| formula | symmetry | system | method | heat of formation [eV/atom] | expt. |
|---|---|---|---|---|---|
| Co16Si15As | No. 146 | NSP calculation | DFT-r2SCAN | -0.43 | - |
| hafnium aluminum boride (Hf11Al3B16) | No. 187 | - | DFT-r2SCAN | -0.91 | - |
| TiMo3C3 | Pm-3m | - | DFT-r2SCAN | -0.31 | - |
| SrCu2SiSe4 | No. 18 | - | r2SCANh | -0.90 | - |
| rubidium barium niobium oxide (RbBa4Nb13O22) | No. 107 | - | DFT-r2SCAN | -2.69 | - |
| MgBe4Se2S3 | No. 156 | - | r2SCAN+rVV10 | -1.12 | - |
| BaMg9Pt2 intermetallic | No. 141 | - | DFT-r2SCAN | -0.42 | - |
| ordered CuAlTe0.5S1.5 | No. 5 | - | DFT-r2SCAN | -0.80 | - |
| ThCr2Si2-type BaPd2As2 | - | - | DFT-r2SCAN | -0.83 | - |
| YPt intermetallic | No. 194 | - | BEEF-vdW | -1.18 | YPt (Pnma): formation enthalpy -208 kJ/mol, or -1.078 eV/atom (powder, direct synthesis calorimetry at 1473 K) |
| PtZr8P4Se8 | No. 166 | - | DFT-r2SCAN | -1.45 | - |
| strontium iridium aluminum silicide (SrIr4Al2Si2) | No. 129 | - | DFT-r2SCAN | -0.98 | - |
| InGa3Ge2S2 | Pc | - | DFT-r2SCAN | -0.35 | - |
| scandium nickel germanide (Sc2NiGe6) | No. 64 | - | DFT-r2SCAN | -0.48 | - |
| Rb4Nb4SbO6(B2O5)3(BO3) | No. 1 | - | DFT-r2SCAN | -2.61 | - |
| AlSi23C23N | Cm | - | DFT-r2SCAN | -0.33 | - |